Computed values

- Ge (space group P2_1/m, monoclinic): PET-OMat-S (machine-learned potential) mean phonon thermal conductivity κ_ph at a temperature of 300 K 16.48 W m⁻¹ K⁻¹, mean phonon thermal conductivity κ_ph at 300 K, excluding phonon-isotope scattering 17.58 W m⁻¹ K⁻¹; vs measured: Ge (diamond, Fd-3m): thermal conductivity 0.6 W/(cm K)
- hollandite TiO2: PBEsol (remark: doubtful: two programs disagree under PBEsol) mean phonon thermal conductivity κ_ph at a temperature of 300 K 4.959 W m⁻¹ K⁻¹, κ_L perpendicular to c at 300 K 3.599 W m⁻¹ K⁻¹, c-axis lattice thermal conductivity at 300 K 7.679 W m⁻¹ K⁻¹, mean phonon thermal conductivity κ_ph at 300 K, excluding phonon-isotope scattering 4.968 W m⁻¹ K⁻¹; vs measured: TiO2 (P42/mnm): thermal conductivity 6.5 W/(m K) (in the basal plane, 295 K, time-domain thermoreflectance); TiO2 (rutile, P42/mnm): thermal conductivity 8.3 W/(m K) (ceramic, 298 K), thermal conductivity 0.12 W/(cm K) (along c, 288 K)